Simulation summary

trigonal RaAs2O6 (P-31m, no. 162), (11-20) surface, 9.9 Å slab by r2SCAN meta-GGA → surface energy 0.65 J/m²
Ti3MoC3 (Cmcm) by BEEF-vdW → density of states within about 0.4 eV of the Fermi level 0.370 states/eV per atom
orthorhombic intermetallic Au2CuSn3 (Cmcm, no. 63) by SG4 → density of states within about 0.4 eV of the Fermi level 0.373 states/eV per atom
orthorhombic potassium palladium cobalt sulfide K2Pd2CoS4 (Fmmm, no. 69), (1 1 0) surface, 10.5 Å slab by r2SCAN meta-GGA → mean distance to the nearest neighbour 2.471 Å, distance between the film's outermost nuclei 8.798 Å, shortest distance between two atoms 2.192 Å
Ta2W2S7Te (P3m1), P substituting for S (site 5 of 7), 1 in 21 by r2SCAN+D3(BJ) → lattice constant a 3.291 Å, mean distance from the doped site to its 3 nearest neighbours 2.444 Å, change in volume per atom -0.120 %
tetragonal palladium silver antimonide Pd6AgSb (P4/mmm, no. 123), neutral antisite antimony on the silver sublattice (Sb_Ag), 32-atom host supercell by r2SCAN meta-GGA → mean outward shift of the defect site's first shell of neighbours -0.020 Å, largest shift of a host atom 0.049 Å
orthorhombic K2RbTlCd2Si2S8 (P222, no. 16) by HSE06 hybrid DFT → energy of formation -0.94 eV per atom
titanium cobalt silicide TiCo2Si, (110) slab, thickness ~8 Å, Ni replacing the outermost Co atoms by r2SCAN meta-GGA → work function 4.42 eV
hexagonal gallium telluride (P63/mmc, no. 194) by EV93 → theoretical widest gap near the Fermi level 0.648 eV, theoretical gap between filled and empty levels 0.648 eV [measured: GaTe (P63/mmc): smallest direct gap = 1.45 eV (film, optical transmission)]
trigonal GeSi11 (P31m, no. 157), antimony incorporated on the silicon sublattice (Sb_Si) (site 5 of 5), 1 of 66 replaced by HSE06 hybrid DFT → theoretical widest gap near the Fermi level 0.993 eV, theoretical gap between filled and empty levels 0.000 eV
Li2NiCu9 (P-3m1) by GAM → volume 12.6 Å³ per atom
triclinic silver zinc indium sulfide AgZn3InS5 (P1, no. 1), bismuth incorporated on the sulfur sublattice (Bi_S) (site 2 of 10), 1 of 20 replaced by HSEsol → theoretical widest gap near the Fermi level 1.066 eV, theoretical gap between filled and empty levels 1.066 eV, net spin moment of the cell 1 μB, largest spin moment on one atom 0.335 μB